Calculated properties

| formula | space group | case | lab value | method | remark | result |
|---|---|---|---|---|---|---|
| cubic CsSnBr$_3$ | Pm$\bar{3}$m | - | - | r²SCAN | - | electron effective mass 0.13 m_e |
| AlBP2 | R3m | - | - | HSE06@PBE | - | calculated smallest direct gap 2.355 eV |
| PtCu$_4$ | R$\bar{3}$m | +1.5% biaxial (0001) strain at constant perpendicular cell length | - | r²SCAN | - | mean distance to the nearest neighbour 2.556 Å; shortest distance from Cu to its first shell of neighbours 2.526 Å; longest distance from Cu to its first shell of neighbours 2.687 Å |
| SrCaPt$_3$O$_8$ | R3m | under uniaxial strain of -2.4% in the [11$\bar{2}$0] direction | - | PET-OMAD-S (machine-learned potential) | - | energy relative to the unstrained cell 3.444 meV/atom; uniaxial stress, positive in tension -3.339 GPa |
| RuSbS | P2$_1$/c | +1.5% strain along [010], no Poisson relaxation | - | GGA-PBE | - | hole mass (harmonic mean over directions) 0.612 m_e |
| Sn$_3$N$_4$ | P31c | - | Sn3N4 (Fd-3m): band gap 1.6 eV (powder, soft X-ray absorption and emission spectroscopy) | PBE0@PBE | - | calculated band gap 2.28 eV |
| AuNi2SbO4 | P2/m | - | - | RPBE | - | volume 13.7 Å³/atom |
| Si$_2$GeO$_6$ | C2 | (001) in-plane biaxial strain of +2.25% | - | rigid-ion Morse (force field) | - | energy relative to the unstrained cell 3.009 meV/atom; mean in-plane stress, positive in tension 1.514 GPa |
| MnFe$_4$B$_2$P | I4/mcm | (100) in-plane biaxial strain of -3% | unstrained MnFe4B2P (alloy, tetragonal Cr5B3 type, I4/mcm): saturation moment per atom 0.9387 μB (5 K, SQUID magnetometry) | DFT-LDA | - | magnetic moment 0.65 μB/atom |
| HfTaSiGe | Pmn2$_1$ | - | - | DFT-LDA | - | calculated band gap 0.00 eV |
| tetragonal CaMnO$_3$ | - | - | CaMnO3 (Pnma): formation enthalpy -1238 kJ/mol (powder) | GGA-PBE | doubtful: it includes the strain energy of another functional's geometry | formation energy -2.31 eV/atom |
| SnI$_2$ | - | freestanding sheet, same cell size and shape as GeI$_2$ | - | DFT-LDA | - | electron effective mass 0.23 m_e |
| ScAg2In | Fm-3m | - | - | DFT-LDA | doubtful: it includes the strain energy of another functional's geometry | formation energy -0.34 eV/atom |
| alpha-Si$_3$N$_4$ | P31c | under uniaxial strain of -2% in the [1$\bar{1}$00] direction | - | r²SCAN | - | energy relative to the unstrained cell 4.821 meV/atom; uniaxial stress, positive in tension -7.271 GPa |
| Tl5RbCl5Br | Pmmm | - | - | GLLB-SC | doubtful | hole mass (harmonic mean over directions) 0.573 m_e |
| Li2AsCl | P-6m2 | at 2 GPa | - | DFT-LDA | doubtful | density of states within about 0.2 eV of the Fermi level 0.090 states/eV per atom |
| NiWO$_4$ | P2/c | FM | NiWO4 (P2/c): a = 4.6, b = 5.666, c = 4.912 Å (powder X-ray diffraction, on the paper's own axes) | r²SCAN | - | lattice constant a 4.586 Å; lattice constant b 5.663 Å; lattice constant c 4.920 Å; density 7.967 g/cm³; mean distance to the nearest neighbour 1.883 Å; β of the conventional cell 90.06 ° |
| 2H-ZnS | - | +1.2% shear, axes [11$\bar{2}$0] and [1$\bar{1}$00] | unstrained ZnS (F-43m): highest zone-centre phonon 277 cm⁻¹ (Raman scattering at room temperature) | GGA-PBE | without LO-TO splitting | highest zone-center phonon 322 cm-1 |
| NaGaSi2O6 | C2/c | +2.25% uniaxial strain along [100], other dimensions held | - | GGA-PBE | - | energy relative to the unstrained cell 2.674 meV/atom; uniaxial stress, positive in tension 3.789 GPa |
| IrCo$_2$Pt | C2/m | - | - | GGA-PBE | - | magnetic moment 1.07 μB/atom |
| HfSn$_3$Se$_8$ | Cmmm | 2 GPa | - | GGA-PBE | doubtful: the average over energy may be far from the value at the Fermi level itself, and can even change the other way | density of states within about 0.4 eV of the Fermi level 0.347 states/eV per atom |
| Gd$_2$Zr$_2$Co$_4$Ge$_7$ | I4/mmm | - | - | PBE+U | - | largest spin moment on one atom 6.920 μB |
| Si$_3$C | P$\bar{4}$m2 | +3.6% biaxial (001) strain at constant perpendicular cell length | - | GFN1-xTB (tight binding) | - | lowest optical phonon at the zone centre (negative if imaginary) 183.4 cm⁻¹ |
| Sn2Si3Ge4C | P3m1 | - | - | r²SCAN | doubtful: the k-mesh, or the interpolation on it, may be too coarse | density of states at the Fermi level 0.194 states/eV per atom |